Computed values

LiNa5F6 [C2/m, No. 12], -1.5% [100] uniaxial strain
functional: r2SCAN
theoretical smallest direct gap: 7.203 eV

GaIn2Sb3 [Cc, No. 9]
functional: r2SCAN
shortest distance from Sb to its first shell of neighbours: 2.653 Å
longest distance from Sb to its first shell of neighbours: 2.841 Å

AlSc2InN4 [P-4m2, No. 115], (001) plane strained biaxially by +1.5%
functional: PBEsol
energy relative to the unstrained cell: 1.807 meV/atom
mean in-plane stress, positive in tension: 1.363 GPa

GaInS3 [C2/m, No. 12], (001) plane strained biaxially by +1%
functional: HSE06@PBE
theoretical band gap: 1.62 eV
observed: unstrained GaInS3 (P61): band gap = 2.73 eV (imaging spectroscopic ellipsometry)